Q: What does r2SCAN+D3(BJ) give for BaPtZn in P6₃/mmc (+1% axial strain in the [11-20] direction)?
A: The atomic volume is 25.6 A^3/atom.

Q: What does DFT-PBEsol give for wurtzite InP in P6₃mc (remark: without LO-TO splitting)?
A: The highest Γ-point phonon frequency is 326 cm^-1.
In the lab, InP (zinc blende (B3), F-43m) shows a highest zone-centre phonon of 306.9 cm⁻¹ (confocal micro-Raman).

Task: estimate the DFT-r2SCAN result for K2CaCdBiSb in I212121.
Answer: ΔHf -0.75 eV/atom

Q: What does DFT-r2SCAN give for CaZnGeH in P4/nmm?
A: The ab-plane electron-phonon resistivity at 300 K is 17.61 μΩ·cm, the phonon-limited electrical resistivity ρc at 300 K is 56.01 μΩ·cm, the e-ph coupling constant is 0.488 and the electron mean free path at 300 K is 7.504 nm.

Q: What does DFT-r2SCAN give for sphalerite-type CdSe (-2.4% axial strain in the [111] direction)?
A: The average κL at 300 K is 8.191 W/(m K), the phonon thermal conductivity κph in the plane normal to c at 300 K is 8.284 W/(m K), the lattice thermal conductivity in the c direction at 300 K is 8.006 W/(m K) and the orientation-averaged phonon thermal conductivity at 300 K for isotopically pure material is 8.497 W/(m K).
Experimentally, unstrained CdSe (P63mc) has a thermal conductivity of 0.063 W/(cm K) (300 K). Experimentally, unstrained CdSe (hexagonal, P63mc) has a thermal conductivity of 6.9 W/(m K) (single crystal, along c). Experimentally, unstrained CdSe (hexagonal, point group 6mm, P63mc) has a thermal conductivity of 6.2 W/(m K) (single crystal, in the basal plane, 293 K).

Task: estimate the DFT-r2SCAN result for 4H-SiC (P = 10 GPa).
Answer: cell length a 3.036 angstrom, lattice constant c 9.937 angstrom, D_calc 3.358 g/cc, mean nearest-neighbour (NN) spacing 1.859 angstrom, minimum first-shell coordination distance d_min of C 1.857 angstrom and longest center-to-vertex distance in the C coordination polyhedron 1.868 angstrom
Experimentally, SiC (4-layer polytype, P63mc) at ambient pressure has a density of 3.2 g/cm³ (ceramic, sintered, mixed 4H/6H, powder with 1.69 wt% O). Experimentally, SiC (4H, P63mc) at ambient pressure has a = 3.073, c = 10.053 Å (300 K, X-ray diffraction).

Q: What does OFR2 give for Ti2Co in I4/mmm (at 8 GPa)?
A: The magnetic moment per atom is 0.12 μB per atom.

Q: What does WC give for CuInBi in P6₃mc?
A: The density of electronic states g(E) within roughly 0.2 eV on either side of the Fermi level is 0.469 states/eV per atom.

Task: estimate the DFT-PBEsol result for InBPSb in R3m (-1% uniaxial strain along [0001]).
Answer: atomic volume 21.3 A^3/atom

Task: estimate the DFT-PBEsol result for CaHfGeO₅ in C2/c.
Answer: average electron effective mass 0.43 m₀

Q: What does DFT-HSE06 give for Ta₂Al₃In in Fmmm (remark: without LO-TO splitting)?
A: The highest Γ-point phonon frequency is 356 cm^-1.

Task: estimate the PET-OMat-S (machine-learned potential) result for WCu₂Ni in P4/mmm.
Answer: ΔHf 0.44 eV/atom

Q: What does DFT-PBEsol give for LaTiSiGe2 in I-4m2?
A: The elastic stiffness coefficient c33 is 109.0 GPa, the elastic stiffness coefficient c44 is 58.71 GPa, the intraband plasma frequency ωp (isotropic average) is 2.693 eV, the bare in-plane plasma frequency ωp,ab is 2.943 eV, the unscreened plasma frequency along c is 2.105 eV and the product of resistivity and electron mean free path, averaged over directions is 17.73 10⁻¹⁶ Ω m².

Q: What does DFT (LDA) give for Ga₃AlP₂As₂ in Fmm2?
A: The calculated Eg is 1.20 eV.

Task: estimate the DSH+SOC result for half-Heusler ZrCoBi (+2% axial strain in the [110] direction).
Answer: calculated Eg 0.71 eV

Task: estimate the DFT-PBEsol result for YCo₂Ni₂Sn in Cmmm.
Answer: magnetic moment per atom 0.30 μB per atom

Task: estimate the PET-MAD-S 1.6 (machine-learned potential) result for K₂Li₄PSb in Pmm2.
Answer: frequency of the lowest Γ-point optical mode (negative values denote imaginary frequencies) 73.89 cm^-1

Task: estimate the DFT-PBEsol result for AlCo2Ni in P4/mmm.
Answer: cell length a 3.449 angstrom, lattice constant c 3.688 angstrom, D_calc 7.705 g/cc, mean nearest-neighbour (NN) spacing 2.439 angstrom and average distance between Co and its 12 nearest neighbours 2.496 angstrom

Q: What does DFT-r2SCAN give for TaAs in I4₁md?
A: The atomic volume is 17.4 A^3/atom.

Task: estimate the PET-MAD-S 1.6 (machine-learned potential) result for InAlAsP in P222₁.
Answer: frequency of the lowest Γ-point optical mode (negative values denote imaginary frequencies) 62.06 cm^-1

Task: estimate the HISS result for K₂ScTlI₆ in R3.
Answer: calculated Eg 3.64 eV

Q: What does DFT-HSE06 give for HfZrO₄ in P2₁/m (lattice fixed to that of HfTiO₄)?
A: The calculated Eg (direct) is 6.398 eV.

Q: What does DFT-HSE06 give for Mg2PtPd in P4/mmm?
A: The calculated Eg is 0.00 eV.

Task: estimate the DFT-HSE06 result for CoP in I4₁md.
Answer: calculated Eg 0.00 eV